Computed values

[r2SCAN+D4] CuAuBr4 (P1): average volume per atom = 28.3 Å3/atom
[an optimally tuned hybrid with spin-orbit coupling] ThOS (No. 129): theoretical bandgap = 2.29 eV [observed: band gap = 2.22 eV (single crystal, single-crystal optical absorption)]
[GGA-PBE] La₂O₂(TeO₃) (No. 9): formation energy from the elements = -2.56 eV/atom
[PET-OMat, harmonic, on a structure that the potential relaxed and DFT didn't] scheelite-type SrMoO₄ (No. 88), element: Mo: √⟨u²⟩ per Cartesian direction for Mo at T = 298 K (machine-learned force field) = 0.087 angstrom
[HSE] elpasolite Rb₂NaYbF₆: theoretical smallest direct band-gap energy Eg,dir = 6.77 eV, density ρ = 4.56 g/cm^3
[r2SCAN+rVV10] SnVF₈ (No. 44): net magnetic moment μ = 0.00 μ_B/atom
[GGA-PBE] WS₂ (No. 6): formation energy from the elements = -0.72 eV/atom [observed: WS2 (C7, P63/mmc): formation enthalpy = -259.4 kJ/mol (298.15 K)]
[r²SCAN] MgCoGe (No. 129): net magnetic moment μ = 0.00 μ_B/atom
[r²SCAN] RbAc₂GaS₅ (No. 140): formation energy from the elements = -1.94 eV/atom
[r²SCAN] ThMnNi4 (Cmmm): maximum on-site magnetic moment = 3.48 μ_B, volume magnetization μ0M = 0.62 T, absolute DOS spin polarization at EF = 29 %, E(lowest non-FM order) − E(FM) = 60 meV per magnetic atom
[GGA-PBE] ordered KAuTe₀.₅Se₀.₅ (No. 59): average volume per atom = 30.7 Å3/atom
[HSE] Li₃SbO₄ (No. 15): theoretical smallest direct band-gap energy Eg,dir = 5.18 eV
[GGA-PBE] YTiIr (No. 129): density ρ = 8.62 g/cm^3, energy of cohesion = 6.31 eV/atom, DOS at the Fermi level = 1.39 per eV per atom
[GGA-PBEsol] Co2Si (Pnma): formation energy from the elements = -0.54 eV/atom [observed: formation enthalpy = -27.6 kcal/mol (Co2Si type, orthorhombic)]
[r2SCAN+U] ordered BaZr₀.₅Ti₀.₅O₃ (No. 225): net magnetic moment μ = 0.00 μ_B/atom
[r2SCAN+rVV10] Ac₂NiPdO₆ (No. 14): formation energy from the elements = -2.42 eV/atom